DFT results

- NiPdSi$_2$ (No. 4): PBEsol volume per atom 12.6 A^3/atom
- TiGeSi (Fdd2), -0.8% biaxial strain in the (001) plane: PET-OMat-S (machine-learned potential) strain energy 2.159 meV atom⁻¹, mean in-plane normal stress in the tension-positive convention -2.908 GPa
- BaSnO$_2$Se (No. 123), in the unit cell of BaSnO$_2$S: PBEsol mean nearest-neighbor separation 2.362 Å, average Se-site bond length (2 nearest neighbors) 2.484 Å
- Na4AsBr (I4/mmm, No. 139), ε_biax = -1% in the (001) plane: PET-OMAD-S (machine-learned potential) strain energy 0.789 meV atom⁻¹, mean in-plane normal stress in the tension-positive convention -0.451 GPa
- AgSb$_3$ (No. 221): PBEsol electronic DOS in a window of about ±0.2 eV centered on the Fermi energy 0.619 states/eV per atom
- Hf2Ti3N5 (I4/mmm), +3.6% uniaxial strain along [001], other dimensions held: PET-OMat-S (machine-learned potential) strain energy 18.06 meV atom⁻¹, uniaxial tensile stress (negative in compression) 13.99 GPa
- Cd4Sn3Pb (I-42m): MACE-MPA-0 (machine-learned potential) formation energy from the elements 0.10 eV atom⁻¹
- TaVO$_5$ (No. 107): PBE formation energy from the elements -2.42 eV atom⁻¹
- Pb$_3$Sn$_2$TiO$_9$ (No. 6), ε$_{biax}$ = +1.6% in the (001) plane: SCAN effective mass of electrons 0.49 mₑ
- Ba3Ti2SnO9 (Cmmm), -1% biaxial strain in the (001) plane: PBE longest Ti bond length in the first coordination shell 2.059 Å, out-of-plane strain normal to (001) 0.734 %
- CuAu-ordered Ga2AsP (P-4m2): r2SCAN static dielectric constant κ 12.3
- tausonite (strontium titanium oxide), ε = -4.5% along [111], all other strain components zero: HSE06 computed minimum direct band gap 3.428 eV; vs measured: unstrained SrTiO3 (Pm-3m): smallest direct gap = 3.85 eV (spectroscopic ellipsometry at room temperature)
- Ti$_2$PtNiSn$_2$ (No. 160): PBEsol mass density 8.937 g/cm^3, mean nearest-neighbor separation 2.558 Å, length of lattice vector a 4.254 Å, c-axis lattice parameter 20.88 Å, average distance from the Ti site to its first coordination shell 2.755 Å
- La$_3$FeAl$_2$O$_9$ (No. 123): SevenNet-0 (machine-learned potential) bulk modulus K 182 GPa
- C40 tantalum digermanide: PBEsol volume per atom 15.8 A^3/atom; vs measured: volume = 15.79 Å³/atom (diffraction)
- W3MoSe6Te2 (P3m1): LDA orientationally averaged effective hole mass (harmonic average) 0.869 mₑ
- ordered Cd$_{0.5}$Zn$_{0.5}$S (No. 156), ε$_{biax}$ = -3% in the (11$\bar{2}$0) plane: PBEsol length of lattice vector a 3.885 Å, c-axis lattice parameter 6.336 Å, mass density 4.705 g/cm^3, mean nearest-neighbor separation 2.346 Å, shortest bond length from Cd to its first coordination sphere 2.465 Å, longest Cd bond length in the first coordination shell 2.483 Å
- BaSnTi$_2$O$_6$ (No. 25): PBEsol orientationally averaged effective hole mass (harmonic average) 0.624 mₑ
- delta-zinc(II) chloride: HSE06@PBE computed energy gap 5.43 eV
- ordered Ga$_{0.5}$Al$_{0.5}$Sb (No. 156): PBE (remark: without LO-TO splitting) maximum zone-center phonon frequency (no LO-TO splitting) 307 cm⁻¹
- NbMoS$_3$Se (No. 156), P = 1 GPa: rev-vdW-DF2 volume per atom 19.2 A^3/atom
- WSSe, ultrathin sheet, under an in-plane biaxial strain of +1.5%: SCAN lowest zone-center optical phonon frequency (negative if imaginary) 203.2 cm⁻¹
- Ga4Se3S, sheet, -0.5% biaxial strain in its plane: PBEsol E$_{vac}$ − E$_{VBM}$ 5.99 eV
- ordered Hf$_{0.5}$Zr$_{0.5}$Se$_2$, ultrathin sheet, uniaxially strained by +3% along a shortest lattice vector: PBE computed energy gap 0.55 eV